compound  space group  system  experiment  theory  remark  result
Ga2Al5P4As3  P1  neutral H interstitial, 28-atom cell, from the pure elements  -  PET-OMat-S (machine-learned potential)  -  formation energy E$_f$ 1.22 eV
cubic CoFe(110)  Pm$\bar{3}$m, cubic  4.0 Å film  bulk CoFe (phase not stated): band gap 0 eV (metallic, no gap)  HSE06  -  calculated band-gap energy 0.00 eV
orthorhombic Pt$_3$NiCuAl$_7$  Amm2, orthorhombic  Vac$_\text{Al}^{×}$ center (site 3 of 5), 24-atom cell  -  r2SCAN+SOC  -  density of states N(E) averaged over approximately E$_F$ ± 0.4 eV 0.500 states/eV per atom
monoclinic ZrSnSe$_4$  P2/c, monoclinic  -  -  rev-vdW-DF2  -  density of states N(E) averaged over approximately E$_F$ ± 0.4 eV 0.230 states/eV per atom
tetragonal SrMg$_6$Al$_2$  P4/mmm, tetragonal  -  -  r²SCAN  -  a-axis length 4.612 Å; unit cell dimension c 10.25 Å; crystal density 2.188 g/cm³; mean NN distance 2.933 Å; average distance between Al and its 5 nearest neighbours 2.788 Å
Co3Sn2S2  R-3m  neutral S vacancy, 28-atom cell, from the pure elements  -  PET-OMat-S (machine-learned potential)  -  formation energy E$_f$ 2.38 eV
monoclinic In$_5$GaP$_3$As$_3$  Pm, monoclinic  Ga$_\text{i}^{×}$ center, 24-atom cell, from the pure elements  -  LDA  doubtful: it includes the strain energy of another functional's geometry  formation energy E$_f$ 1.88 eV
tetragonal SrVCoP$_2$  I$\bar{4}$m2, tetragonal  Cu$_\text{Co}$ center, 1 in 5  -  PBEsol  -  density of states N(E) averaged over approximately E$_F$ ± 0.4 eV 0.763 states/eV per atom; spin polarisation near the Fermi level 10.62 %; net spin magnetic moment per cell 3.437 μ_B; max. atomic spin moment m$_s$ 0.656 μ_B
rhombohedral LiScPb$_2$O$_6$  R3, rhombohedral  In$_\text{Pb}$ center (site 1 of 2), 25% In  -  HSE06  doubtful: the cells may be in different spin or electronic states, so their differences needn't come from the stated change  calculated width of the largest electronic gap close to E$_F$ 1.335 eV; calculated E$_{LUMO}$ − E$_{HOMO}$ 0.172 eV
trigonal Pd$_2$TeSe$_6$(11$\bar{2}$0)  P$\bar{3}$1m, trigonal  13.4 Å film  -  PBEsol  -  EA 4.91 eV
HfS2Br2  C2/m  -  -  HSE12  -  calculated band-gap energy 2.92 eV
BiTeO4  Cc  neutral Te-on-Bi antisite (8-fold site), 24-atom cell, from the pure elements  -  PBEsol  -  formation energy E$_f$ 2.38 eV
ordered MoSe$_{1.6}$Te$_{0.4}$  -  2D form  -  r2SCAN+rVV10  -  EA 4.01 eV
monoclinic Nb$_2$NiGe$_2$(100)  C2/m, monoclinic  8.6 Å film  -  r²SCAN  -  surface energy γ 1.93 J/m2
MnSn4Te5  I4  (110) surface, 13.8 Å film  -  r2SCAN+rVV10  not the ground state  net spin moment 0.50 μ_B/atom
La2PdAgGe2  P-6m2  (11-20) surface, 6.6 Å film  -  WC  doubtful: it includes the strain energy of another functional's geometry  surface energy γ 1.33 J/m2
hexagonal CaNi$_2$Ga(10$\bar{1}$0)  P6$_3$/mmc, hexagonal  10.6 Å film  -  HSE06  doubtful: it includes the strain energy of another functional's geometry  surface energy γ 1.54 J/m2
trigonal GaAl$_5$  P$\bar{3}$m1, trigonal  Ge$_\text{Ga}$ center, 1 in 4  -  PBEsol  -  substitution energy E$_{sub}$ 0.26 eV
monoclinic ordered In$_{0.6}$Ga$_{0.4}$P$_{0.4}$As$_{0.6}$  Cm, monoclinic  Ge$_\text{P}$ center (next to 2 Ga and 2 In), 1 in 6  -  LDA  doubtful: it includes the strain energy of another functional's geometry  substitution energy E$_{sub}$ 1.16 eV
orthorhombic PtSi  Pnma  (001) surface, 8.9 Å film  -  PET-OMAD-S (machine-learned potential)  -  surface energy γ 1.67 J/m2
monoclinic VPtS$_2$Se$_2$  C2/m, monoclinic  2D form, 2 layers  -  r2SCAN+D3(BJ)  -  mean NN distance 2.395 Å; out-of-plane distance between the outermost atoms 8.441 Å; average layer spacing d$_{avg}$ 5.477 Å
RhNbSe2Te2  Pm  -  -  rev-vdW-DF2  -  average volume per atom 23.7 Å³/atom
trigonal InSiS$_3$  P$\bar{3}$1m, trigonal  2D form, 3 layers  -  HSE06+D3  -  mean NN distance 2.235 Å; out-of-plane distance between the outermost atoms 16.83 Å; average layer spacing d$_{avg}$ 6.742 Å
monoclinic BaTiV$_2$O$_8$  C2/m, monoclinic  Va$_\text{Ba}^{×}$ center, 48-atom cell  -  DSH  -  calculated width of the largest electronic gap close to E$_F$ 3.111 eV; calculated E$_{LUMO}$ − E$_{HOMO}$ 1.141 eV; net spin magnetic moment per cell 2 μ_B; max. atomic spin moment m$_s$ 0.407 μ_B
monoclinic Ba$_4$AsSe$_2$Cl  P2/m, monoclinic  -  -  r²SCAN  -  a-axis length 8.082 Å; unit-cell edge length b 4.719 Å; unit cell dimension c 8.119 Å
BiSb3Te6  P21/m  -  BiSb3Te6 (alloy, R-3m): band gap 0.17 eV (FTIR absorption edge)  HSE06  -  calculated band-gap energy 0.54 eV
orthorhombic CuHgSI  Pna2$_1$, orthorhombic  -  -  PBEsol  -  calculated band-gap energy 0.48 eV
Ba4Pd4Li3AgZn4  R3m  -  -  HSE06  -  average volume per atom 25.2 Å³/atom
wolframite-type MgMoO$_4$  P2/c, monoclinic  P$_\text{O}$ center (next to 1 Mg and 2 Mo), 6.25% P  -  MN15-L  -  net spin magnetic moment per cell 1 μ_B; max. atomic spin moment m$_s$ 0.865 μ_B
orthorhombic SrAu$_2$SnS$_4$(010)  I222, orthorhombic  15.2 Å film  -  HSE06  -  calculated minimum vertical band gap 2.136 eV
rhombohedral LiMgH$_3$  R$\bar{3}$, rhombohedral  Co$_\text{Li}$ center, 1 in 8  -  WC  doubtful: it includes the strain energy of another functional's geometry  substitution energy E$_{sub}$ 1.59 eV
orthorhombic ordered Cd$_{0.2}$Zn$_{0.8}$Se$_{0.6}$Te$_{0.4}$(010)  Imm2, orthorhombic  8.4 Å film  -  PBEsol  -  surface energy γ 0.34 J/m2